crystal & symmetry & system & method & remark & result & experimental value \\
\hline
Ba2CuO2F & R-3m & - & r2SCAN+D3(BJ)-ATM & without LO-TO splitting & highest-frequency Γ mode without LO–TO splitting 644 cm-1 & - \\
InGa2AlAs4 & Amm2 & - & HISS & - & calculated band gap 1.7 eV & - \\
Ga$_2$AlB$_2$N$_5$ & Imm2, #44 & - & DFT-LDA & doubtful & m$_h$* (harmonic average over directions) 0.792 m₀ & - \\
ZrAgGa$_2$ & P4/mmm, #123 & +3% (001) biaxial strain, out-of-plane dimension fixed & GGA-PBEsol & - & electronic density of states near the Fermi level (within about 0.2 eV) 0.367 states/eV per atom; Fermi velocity averaged over the Fermi surface 6.207 10⁵ m/s; total energy per atom referenced to zero strain 23.19 meV per atom; average in-plane stress (tensile positive) 6.646 GPa & - \\
Ta4NbTiC3 & P3m1 & - & r2SCAN+SOC & - & volume 14 Å³ per atom & - \\
NbSiSb & P4/nmm, #129 & - & GGA-PBEsol & - & lowest Γ-point phonon frequency excluding acoustic modes (imaginary reported as negative) 110.9 cm-1 & - \\
LaNi$_2$P$_2$ & I4/mmm, #139 & +2% (001) biaxial strain, out-of-plane dimension fixed & r2SCAN meta-GGA & - & electrical resistivity at 300 K 52 micro-ohm cm & unstrained LaNi2P2 (I4/mmm): resistivity = 152 μΩ cm (polycrystal, 300 K, four-probe ac) \\
ZnC4H4Se2S2 & C2 & - & optB88-vdW & doubtful: it includes the strain energy of another functional's geometry & ZnC$_4$H$_4$S$_4$–ZnC$_4$H$_4$Se$_4$ mixing energy (C2 endmembers as reference) 2.055 meV per atom & - \\
Rb2LiYI6 & Fm-3m & - & N12 & - & E$_f$ -1.3 eV/atom & - \\
B2 PdCu & Pm-3m, #221 & - & PET-OMAD-S (machine-learned potential) & - & E$_f$ -0.1 eV/atom & formation enthalpy = -25.3 kJ/mol \\
vanadium(IV) sulfide & R3m, #160 & under uniaxial strain of -1.2% in the [1-100] direction & rVV10 & - & electronic density of states near the Fermi level (within about 0.2 eV) 0.477 states/eV per atom; Fermi velocity averaged over the Fermi surface 1.612 10⁵ m/s; spin polarization around the Fermi energy -59.94 %; maximum spin magnetic moment on a single atom 0.776 μ_B; total energy per atom referenced to zero strain 1.129 meV per atom; uniaxial stress (tension positive) -1.795 GPa & - \\
RaCd$_2$Sb$_2$ & P-3m1, #164 & external pressure of 2 GPa & PET-MAD-S 1.6 (machine-learned potential) & - & lowest Γ-point phonon frequency excluding acoustic modes (imaginary reported as negative) 47.90 cm-1 & - \\
FeB-type titanium monosilicide & Pnma, #62 & - & HSE06 hybrid DFT & doubtful: it includes the strain energy of another functional's geometry & E$_f$ -0.8 eV/atom & formation enthalpy = -143 kJ/mol (mass spectrometry) \\
Ga$_5$AlN$_6$ & Cmmm, #65 & +2% equibiaxial strain in (001) & GGA-PBEsol & - & volume 9 Å³ per atom & - \\
SrCa$_3$Pb$_6$Ga$_2$ & R3m, #160 & - & GGA-PBEsol & - & E$_f$ -0.3 eV/atom & - \\
In$_3$PAsSb & P3m1, #156 & - & GGA-PBEsol & - & lowest Γ-point phonon frequency excluding acoustic modes (imaginary reported as negative) 32.81 cm-1; mean phonon thermal conductivity κ$_{ph}$ at a temperature of 300 K 9.714 W/mK; phonon thermal conductivity perpendicular to the c-axis at 300 K 10.43 W/mK; lattice thermal conductivity κ$_L$ along c at 300 K 8.291 W/mK; average lattice thermal conductivity of the isotopically pure crystal at 300 K 9.741 W/mK & - \\